Computed values

[PBE] MnP-type NiSi: mean atomic volume = 12 Å³/atom; vs measured: volume = 12.10 Å³/atom (diffraction)
[MACE-MPA-0 (machine-learned potential)] Cd6 S4 Se1 Te1 (C222): mean atomic volume = 28 Å³/atom
[PBE] corundum-type V2O3: mean atomic volume = 10 Å³/atom; vs measured: volume = 9.86 Å³/atom (diffraction)
[PET-OMat-S (machine-learned potential)] In3 P2 Sb1 (I-4m2): mean atomic volume = 30 Å³/atom
[PBEsol] LiNO3 (R-3c): mean atomic volume = 9 Å³/atom
[PBE+D3(BJ)] Nb1 Se8 W3 (Pmm2): mean atomic volume = 20 Å³/atom
[r2SCAN+D3(BJ)] Hf2 S3 Se3 Ti1 (Cm): mean atomic volume = 23 Å³/atom
[PBE] cubic ZrO2: mean atomic volume = 11 Å³/atom; vs measured: volume = 11.34 Å³/atom (diffraction)
[LDA] Ga1 In2 Se3 (P1): mean atomic volume = 27 Å³/atom
[PBEsol] Co1 Cu1 (P63/mmc): mean atomic volume = 11 Å³/atom
[PBE] ordered Ge0.25Si0.75O2 (Cmmm): mean atomic volume = 8 Å³/atom
[PBE] Rb2MnHgF6 (Fm-3m): mean atomic volume = 21 Å³/atom
[PBEsol] Cd1 Ga2 O4 (R3m): mean atomic volume = 12 Å³/atom
[PBE] C1 Ge4 Sn1 (P3m1): mean atomic volume = 23 Å³/atom
[SevenNet-0 (machine-learned potential)] tetrataenite (NiFe): mean atomic volume = 11 Å³/atom; vs measured: volume = 11.49 Å³/atom (diffraction)
[LDA] ordered Sb2Se1.5Te0.5S (Pm): mean atomic volume = 26 Å³/atom
[SevenNet-l3i5 (machine-learned potential)] γ-SnF2 (P41212): mean atomic volume = 19 Å³/atom; vs measured: SnF2 (P212121): volume = 18.11 Å³/atom (diffraction)
[LDA] B6 Y1 (Pm-3m): mean atomic volume = 9 Å³/atom
[PBE] ordered Ga0.4Al0.6As0.4Sb0.6 (Cm): mean atomic volume = 27 Å³/atom
[r2SCAN] C1 Hf1 N1 Zr1 (R3m): mean atomic volume = 12 Å³/atom
[LDA+U] alpha-quartz GeO2 (P3121): mean atomic volume = 13 Å³/atom; vs measured: volume = 13.54 Å³/atom (298 K, diffraction)
[PBEsol] ordered PtSi0.75Ge0.25 (Pm): mean atomic volume = 15 Å³/atom
[r2SCAN] F2 Pb1 (P41212): mean atomic volume = 18 Å³/atom; vs measured: F2 Pb1 (Fm-3m): volume = 17.38 Å³/atom (diffraction)
[MACE-MPA-0 (machine-learned potential)] Cu1 Ni2 Te4 (Fd-3m): mean atomic volume = 23 Å³/atom
[PET-OMat-S+D3(BJ) (machine-learned potential)] Cs1 O6 Rb3 Se1 W1 (P3): mean atomic volume = 24 Å³/atom
[GFN1-xTB (tight binding)] ordered Ge0.125Si0.875 (C2/m): mean atomic volume = 22 Å³/atom
[PBEsol] LiSr2ReO6 (I4/m): mean atomic volume = 12 Å³/atom
[SevenNet-0 (machine-learned potential)] brookite TiO2 (Pbca): mean atomic volume = 11 Å³/atom; vs measured: volume = 10.72 Å³/atom (diffraction)
[MACE-MPA-0 (machine-learned potential)] Sc2AlIn3N6 (P1): mean atomic volume = 15 Å³/atom
[PBE+D3(BJ)] C2 P1 Ta1 (P3m1): mean atomic volume = 13 Å³/atom
[GFN1-xTB (tight binding)] YIn2Ga3N6 (P31m): mean atomic volume = 13 Å³/atom
[MACE-MPA-0+D3(BJ) (machine-learned potential)] Hf1 In2 O7 Si1 (Cm): mean atomic volume = 14 Å³/atom